Computed values

GeSi$_7$ (P$\bar{4}$3m, no. 215) (ε$_{biax}$ = -1.5% in the (001) plane) was studied in LDA, where its E$_{strain}$ equals 4.748 meV per atom and its mean in-plane stress (negative in compression) equals -2.609 GPa.
Within r2SCAN, K3Ni2F7 (I4/mmm) is found to have a magnetic moment per atom of 0.00 Bohr magnetons per atom.
Within MACE-MPA-0 (machine-learned potential), a 2D sheet of WReS$_3$Se (uniaxial strain of +3% in the sheet plane, transverse to the shortest primitive vector, no Poisson relaxation) is found to have an E$_{strain}$ of -3.580 meV per atom and a uniaxial membrane stress (negative in compression) of 2.819 N/m.
Experimentally, Se (P21/c) has a volume of 29.81 Å³/atom (299 K, diffraction). Within PBE+D4, Se (selenium) (Pbam, no. 55) is found to have an atomic volume of 22.1 Å^3/atom.
La3Sc (Imm2) (-2.4% uniaxial strain along [010]) was studied in LDA (remark: doubtful: the average over energy may be far from the value at the Fermi level itself, and can even change the other way), where its DOS near E$_F$ (about ±0.2 eV) equals 1.856 states/eV per atom.
MgZnO$_2$ (P3m1, no. 156) (uniaxial strain ε = -3% along [0001]) was studied in SevenNet-l3i5 (machine-learned potential) (remark: without LO-TO splitting), where its top zone-centre optical mode equals 516 1/cm.
Within LDA, Co$_2$Ag$_3$Cu$_{11}$ (P3m1, no. 156) is found to have a ΔH$_f$ of 0.16 eV/atom.
Within PBEsol, GaAl$_6$As$_5$Sb$_2$ (R3m, no. 160) (ε$_{biax}$ = +0.8% in the (0001) plane) (remark: doubtful: the gap is so narrow that the bands may be crossed or inverted) is found to have a theoretical energy band gap of 0.10 eV.
W$_2$Mo$_2$S$_5$Se$_3$ (P3m1, no. 156) was studied in GFN1-xTB (tight binding) (remark: doubtful: it relaxed to a cell whose proportions differ from the given one's by over 8%), where its lowest optical-branch frequency at the BZ center (negative for an imaginary mode) equals 14.46 1/cm.
Ca$_3$TiCAs$_2$ (P$\bar{6}$m2, no. 187) (4 GPa) was studied in r2SCAN (remark: not the ground state), where its DOS near E$_F$ (about ±0.2 eV) equals 0.490 states/eV per atom, its spin polarization ratio near the Fermi energy equals 7.96 % and its maximum local spin moment equals 0.583 Bohr magnetons.
SnSiO$_4$ (I4$_1$md, no. 109) (uniaxial strain ε = -0.5% along [001]) was studied in PBE, where its conduction-band effective mass equals 0.27 m_0.
TiF (titanium monofluoride) (P6$_3$/mmc, no. 194) (10 GPa) was studied in MACE-MPA-0 (machine-learned potential), where its atomic volume equals 10.2 Å^3/atom.
Within PBE, Ba$_3$HfTi$_2$O$_9$ (P4mm, no. 99) (ε$_{biax}$ = -3.6% in the (001) plane) is found to have an atomic volume of 14.1 Å^3/atom.
Zr$_4$Nb$_2$CN$_5$ (Pm, no. 6) (ε$_{biax}$ = -2% in the (100) plane) was studied in PBE, where its DOS near E$_F$ (about ±0.4 eV) equals 0.326 states/eV per atom.
K$_2$PdF$_4$ (potassium tetrafluoropalladate(II)) (I4/mmm, no. 139) (ε$_{biax}$ = -3% in the (001) plane) was studied in PBEsol, where its DOS near E$_F$ (about ±0.2 eV) equals 0.266 states/eV per atom.
K$_2$TaSbO$_6$ (Fm$\bar{3}$m, no. 225) was studied in r2SCAN, where its lowest optical-branch frequency at the BZ center (negative for an imaginary mode) equals 155.6 1/cm, its average electronic part of the relative permittivity equals 4.183, its orientationally averaged refractive index in the long-wavelength limit equals 2.045 and its birefringence Δn (n$_e$ − n$_o$) equals 0.000.